Calculated properties

LiTaIrAl [F-43m], +4.5% biaxial strain in the (001) plane
functional: r²SCAN+D3(BJ)
volume per atom: 15 A^3/atom

Cs₂NaInI₄ [#10]
functional: r²SCANh
calculated direct gap Eg,dir: 3.698 eV

In4AlPSb4 [R3m]
functional: mBEEF
density of electronic states g(E) within roughly 0.2 eV on either side of the Fermi level: 0.029 states/eV per atom

Y₃AlN [#221], (111) plane strained biaxially by +0.8%
functional: r2SCAN
e-ph resistivity at 300 K (I ∥ ab): 26.30 μΩ cm
ρph(300 K) along c: 26.06 μΩ cm
electron-phonon coupling constant λ: 0.224
mean free path of electrons at 300 K: 8.951 nm

Ga2Al2PN3 [R3m]
functional: HSE06
remark: doubtful: it includes the strain energy of another functional's geometry
ΔEf: -0.7 eV per atom

B20 PtAl [#198]
functional: r2SCAN
a-axis lattice constant: 4.878 Å
theoretical density: 12.70 g/cm^3
mean NN distance: 2.603 Å
experiment: a = 4.864 Å (cubic chiral B20 (FeSi type), 300 K, powder XRD), density = 12.8 g/cm³ (X-ray)

BaFe₂PAs [#107], uniaxial strain ∥ [100]: +1.5%
functional: r2SCAN
unit-cell parameter c: 12.48 Å
theoretical density: 6.305 g/cm^3
mean NN distance: 2.443 Å
min. As–1NN distance: 2.298 Å
longest center-to-vertex distance in the As coordination polyhedron: 2.312 Å
average transverse strain: -0.456 %

CsCoSe₂ [#12]
functional: PBEsol
highest zone-center phonon frequency of the computed cell: 261.3 cm^-1

CaPdP [#194]
functional: HSE06
calculated band gap: 0.0 eV

ZrAuF₆ [#2]
functional: r²SCAN+D3(BJ)
a-axis lattice constant: 4.941 Å
length of lattice vector b: 5.178 Å
unit-cell parameter c: 5.774 Å
theoretical density: 5.528 g/cm^3
mean NN distance: 2.025 Å

Cu₄Si [#87]
functional: r²SCAN+SOC
volume per atom: 12 A^3/atom

AuNi₂Sn [#123]
functional: PBEsol
frequency of the lowest Γ-point optical mode (negative values denote imaginary frequencies): 63.52 cm^-1